{"formula": "O3-type NaCrS2", "sg": "R-3m", "xc": "LDA", "volume per atom [Å³/atom]": 16.7, "lab value": "volume = 17.77 Å³/atom (300 K, diffraction)"}
{"formula": "C2PbSi2Sn", "sg": "Imm2", "xc": "PET-OMAD-S (machine-learned potential)", "volume per atom [Å³/atom]": 17.1}
{"formula": "rutile O2V", "sg": "P42/mnm", "xc": "PBE", "volume per atom [Å³/atom]": 10.0, "lab value": "volume = 9.77 Å³/atom (diffraction)"}
{"formula": "AsCuF3Li4", "sg": "P6/mmm", "case": "+2.25% strain applied along the [0001] axis", "xc": "PBEsol", "remark": "doubtful: the cell may not be fully relaxed", "volume per atom [Å³/atom]": 12.8}
{"formula": "Cs2NiO2", "sg": "I4/mmm", "case": "biaxial ε∥ = -0.8%, (001) plane", "xc": "PBEsol", "volume per atom [Å³/atom]": 25.1}
{"formula": "CZr", "sg": "P63mc", "xc": "PBEsol", "volume per atom [Å³/atom]": 16.0, "lab value": "CZr (Fm-3m): volume = 12.98 Å³/atom (298 K, diffraction)"}
{"formula": "AlCuNiTi", "sg": "P4mm", "case": "biaxial ε∥ = -1.2%, (001) plane", "xc": "MACE-MPA-0 (machine-learned potential)", "volume per atom [Å³/atom]": 13.2}
{"formula": "Sr2RuNbO6", "sg": "I4/m", "case": "-4.5% biaxial strain in the (001) plane", "xc": "PBE", "volume per atom [Å³/atom]": 12.1}